HISS gives UGa3 [Pm-3m] a magnetization M of 0.00 μB per atom.
r²SCAN gives LiVPO5 [C2/m] a magnetization M of 0.12 μB per atom.
optB86b-vdW predicts that SiMnSe4 [C2/m] has a magnetization M of 0.47 μB per atom.
r²SCAN predicts that Co3Cd2 [P4/mmm] has a magnetization M of 1.04 μB per atom.
HSEsol predicts that FeCuSe3 [R-3] has a magnetization M of 0.00 μB per atom.
r²SCAN gives Mn3FeCo2Ni6 [Pmm2] (-2% isotropic strain within the (001) plane) (remark: doubtful: it relaxed to a cell whose proportions differ from the given one's by over 8%) a magnetization M of 1.81 μB per atom.
SCAN gives Ni3Cd [I4/mmm] a magnetization M of 0.39 μB per atom.
GGA-PBEsol gives UAsTe [P4/nmm] a magnetization M of 0.74 μB per atom. Measurements on UAsTe (I4/mmm) find a saturation moment per atom of 0.43 μB (magnetization).
GGA-PBEsol predicts that Ti2Fe7 [Fmmm] has a magnetization M of 1.11 μB per atom.
GGA-PBEsol predicts that CoCuO4 [I41md] (at 16 GPa) has a magnetization M of 0.26 μB per atom.
r²SCAN predicts that Au2CoSn [P4/mmm] (remark: doubtful: it relaxed to a cell whose proportions differ from the given one's by over 8%) has a magnetization M of 0.51 μB per atom.
HSE gives NdBi2O4Cl [P4/mmm] a magnetization M of 0.38 μB per atom.
rev-vdW-DF2 predicts that RhMnSe4 [C2/m] has a magnetization M of 0.44 μB per atom.
GGA-PBEsol gives SmOBr (samarium oxybromide) [R-3m] a magnetization M of 1.67 μB per atom.
HSE gives NbMo2CrN2 [P4mm] (+1% isotropic strain within the (001) plane) (remark: doubtful) a magnetization M of 0.31 μB per atom.
GGA-PBEsol predicts that Co3Cu2Pd2Ni [P-4m2] has a magnetization M of 0.78 μB per atom.
GGA-PBEsol predicts that BaCo2H6 [P6/mmm] has a magnetization M of 0.26 μB per atom.
HSE gives FeSi4O4 [Cmmm] a magnetization M of 0.28 μB per atom.
AM05 gives Mn2Rh3Sb [P-3m1] (+3% biaxial strain in the (0001) plane, other dimensions held) a magnetization M of 1.59 μB per atom.
HISS gives Cu2MnTiS4 [Fmm2] a magnetization M of 0.00 μB per atom.
r2SCAN+SOC predicts that NaLiVF6 [P312] has a magnetization M of 0.11 μB per atom.
SCAN gives Li2PbCrO4 [I-42m] a magnetization M of 0.25 μB per atom.
GGA-PBEsol gives PdCo2PtIn2 [P3m1] (remark: doubtful: the cells may differ in a second way, such as a distortion that only some of them made, so their differences needn't come from the stated change) a magnetization M of 0.39 μB per atom.
r2SCAN+D3(BJ) gives Ni3Nb2S8 [P-3m1] (remark: not the ground state) a magnetization M of 0.46 μB per atom.